Calculated properties

| Crystal | Space group | Case | expt. | Theory | Remark | Result |
|---|---|---|---|---|---|---|
| NiMg3O4 | Pm-3m | +3% uniaxial strain along [110] | - | r2SCAN+rVV10 | - | largest spin moment on one atom 1.575 μB; energy relative to the unstrained cell 7.781 meV/atom; uniaxial stress, positive in tension 8.937 GPa |
| IrPt3Si8 | Pm-3m | - | - | MACE-MPA-0 (machine-learned potential) | - | volume 16.2 Å³/atom |
| ordered GeS0.2Se0.4Te0.4 | R3m | - | - | GGA-PBEsol | - | shear modulus (Hill average) 27.89 GPa; Young's modulus (Hill average) 69.89 GPa; elastic constant C11 112.4 GPa; elastic constant C12 25.61 GPa; elastic constant C13 28.64 GPa |
| WB2 | R-3m | - | WB2 (P6/mmm): volume = 8.03 Å³/atom (diffraction) | r2SCAN+SOC | - | volume 9.1 Å³/atom |
| AgYLaSr | P4mm | - | - | GGA-PBEsol | - | density 5.601 g/cm³; mean distance to the nearest neighbour 3.251 Å; lattice constant a 3.703 Å; lattice constant c 9.154 Å; mean distance from the Sr site to its 13 nearest neighbours 3.696 Å |
| PtZn2O4 | Cmmm | - | - | GGA-PBEsol | - | lowest optical phonon at the zone centre (negative if imaginary) 62.92 cm⁻¹ |
| RuLaC2 | Cmcm | - | - | r²SCAN | - | volume 14.3 Å³/atom |
| ZrTe2 | R-3m | - | - | BEEF-vdW | - | volume 33.6 Å³/atom |
| ordered Ba0.5Ca0.5Ag2S2 | C2/m | - | - | HSE | - | lattice constant a 15.91 Å; lattice constant b 4.316 Å; lattice constant c 7.476 Å; density 5.399 g/cm³; mean distance to the nearest neighbour 2.703 Å; β of the conventional cell 118.0 ° |
| ZnIr2Zr | P4/mmm | -0.75% biaxial strain in the (110) plane | - | DFT-LDA | - | volume 14.7 Å³/atom |
| GaZnCa2 | Fm-3m | on the lattice of Ca2AuGa | - | vdW-DF3-opt1 | - | theoretical band gap 0.00 eV |
| NbNaS3 | R-3 | - | - | GGA-PBEsol | - | elastic constant C13 15.02 GPa; elastic constant C33 34.22 GPa; elastic constant C44 10.54 GPa; Poisson's ratio (Hill average) 0.312; longitudinal speed of sound in a polycrystal 4.095 km/s; transverse speed of sound in a polycrystal 2.138 km/s |
| GeSn2Te3 | C2/m | - | - | HSE | - | volume 30.1 Å³/atom |
| ZnGa2GeN4 | I-4 | - | ZnGa2GeN4 (alloy, P63mc): band gap = 3.02 eV | B1WC | - | theoretical smallest direct gap 2.775 eV |
| GaInNAs | Pmn21 | - | - | PET-OMat-S (machine-learned potential) | - | volume 19.4 Å³/atom |
| MnFe2S4 | C2/m | - | - | r²SCAN | doubtful: it relaxed to a cell whose proportions differ from the given one's by over 8% | energy of formation -0.57 eV/atom |